Calculated properties

- cristobalite-type aluminum phosphate (space group I-4): LDA volume per atom 15 Å³ per atom; vs experiment: AlPO4 (P3121): volume 12.86 Å³/atom (diffraction)
- zinc-blende SiGe (space group F-43m), +0.8% biaxial strain in the (001) plane: PET-MAD-S 1.6 (machine-learned potential) volume per atom 22 Å³ per atom
- GeSi$_3$C$_3$Sn (space group R3m), +1% uniaxial strain along [1-100]: PET-OMAD-S (machine-learned potential) volume per atom 14 Å³ per atom
- α-silicon nitride, -0.5% uniaxial strain along [0001]: GFN1-xTB (tight binding) volume per atom 11 Å³ per atom; vs experiment: unstrained Si3N4 (P31c): volume 10.49 Å³/atom (diffraction)
- Cd$_2$HgS$_3$ (space group Imm2), -0.75% biaxial strain in the (001) plane: Stillinger-Weber (force field) volume per atom 25 Å³ per atom
- Re$_2$MoO$_9$ (space group P-3m1): AM05 volume per atom 13 Å³ per atom
- CdSiAs$_2$ (cadmium silicon arsenide) (space group P3m1): LDA volume per atom 24 Å³ per atom
- YSc$_2$GaN$_4$ (space group I4/mmm): PBEsol volume per atom 12 Å³ per atom
- InAlN2 (space group P-6m2): LAK volume per atom 13 Å³ per atom
- W2S3Te (space group P3m1): PBE+D3(BJ) volume per atom 19 Å³ per atom
- ZrRuN$_2$ (space group R-3m): PBE volume per atom 11 Å³ per atom
- InAl$_3$O$_6$ (space group R3), +0.75% biaxial strain in the (10-10) plane: MACE-MPA-0 (machine-learned potential) volume per atom 10 Å³ per atom
- O6RuSnSr2 (space group I4/m): PBEsol volume per atom 13 Å³ per atom
- HS (space group P41212): r²SCAN+D3(BJ) volume per atom 16 Å³ per atom
- Zr$_2$TiMoN$_4$ (space group I-4m2), -1% biaxial strain in the (001) plane: PBEsol volume per atom 11 Å³ per atom
- tetragonal zinc phosphide: PET-OMat-S (machine-learned potential) volume per atom 19 Å³ per atom; vs experiment: volume 18.59 Å³/atom (diffraction)